{"formula": "perovskite lutetium nickelate", "sg": "Pnma, no. 62", "case": "+4.5% shear strain between [010] and [100]", "xc": "HSE", "net magnetic moment [μB/atom]": 0.20}
{"formula": "FeGeAl", "sg": "I4mm, no. 107", "xc": "r²SCAN", "net magnetic moment [μB/atom]": 0.33}
{"formula": "Sc4CdCu2Zn", "sg": "R-3m, no. 166", "case": "+0.75% biaxial strain in the (0001) plane", "xc": "HSE", "calculated band gap [eV]": 0.00}
{"formula": "La2Cr2C3", "sg": "C2/m, no. 12", "xc": "RPA@r2SCAN", "formation energy [eV/atom]": -0.22}
{"formula": "C13H12N2O2", "sg": "P-1, no. 2", "case": "+2.4% biaxial strain in the (001) plane, other dimensions held", "xc": "RS-DDH", "calculated band gap [eV]": 5.48}
{"formula": "MnPtSe3S", "sg": "Pm", "case": "spins up-up-down", "xc": "DFT-LDA", "density of states within about 0.4 eV of the Fermi level [states/eV per atom]": 0.489, "spin polarisation near the Fermi level [%]": -14.25, "largest spin moment on one atom [μB]": 2.560, "energy relative to the parallel start [meV per Mn atom]": -12.72}
{"formula": "silver tantalate", "sg": "C2/m, no. 12", "case": "at 1.5 GPa", "xc": "r²SCAN", "volume [Å³/atom]": 13.1, "measured": "AgTaO3 (R3c) at ambient pressure: volume 12.10 Å³/atom (diffraction)"}
{"formula": "MnGe", "sg": "Pm-3m", "case": "on the lattice of MnSi", "xc": "r²SCAN", "elastic Debye temperature [K]": 444.4}